Simulation summary

| Crystal | Space group | System | Functional | Theoretical band gap [eV] | experiment |
|---|---|---|---|---|---|
| RhYTe | No. 216 | with the lattice vectors of ScRhTe | hybrid DFT (HSE06) | 1.2 | - |
| Cd₂RbCsP₂ | No. 99 | - | DD-r²SCANH | 1.5 | - |
| Cu₃Rh₂ | No. 166 | - | hybrid DFT (HSE06) | 0.0 | - |
| InAl3As3P | Pm | - | HSEsol | 1.7 | - |
| NbAlSr₂O₆ | No. 87 | uniaxially strained by -1.2% along [110] | hybrid DFT (HSE06) | 4.6 | - |
| BiAsO₄ | No. 60 | - | GAM | 3.2 | - |
| Ir₃MoTi₄ | No. 123 | - | hybrid DFT (HSE06) | 0.0 | - |
| MgO2 | Pa-3 | -1% biaxial strain in the (001) plane | r²SCAN+rVV10 | 4.6 | MgO2 (Pa-3): optical gap = 4.41 eV (nanostructure, UV-Vis absorption) |
| CaBiF5 | C2/c | - | SOGGA | 4.6 | - |
| monoclinic Cu₂SiS₃ | No. 9 | strained +5.4% in shear between [010] and [100] | ωB97X | 7.5 | unstrained Cu2SiS3 (Cc): band gap = 2.56 eV (powder) |
| Ba2HfZrN4 | I-4 | - | hybrid DFT (HSE06) | 3.1 | - |
| Li2MgH4 | I4/mmm | - | hybrid DFT (HSE06) | 3.3 | - |
| CuSiAsTe | R3m | - | HSE12+SOC | 0.0 | - |
| Fe₂ZrSi₂ | No. 139 | - | MGGAC | 0.0 | - |
| CdMgSTe | No. 25 | - | hybrid DFT (HSE06) | 1.9 | - |
| Tl₃YAc₂Te₆ | No. 12 | +2% isotropic strain within the (010) plane | RS-DDH | 1.8 | - |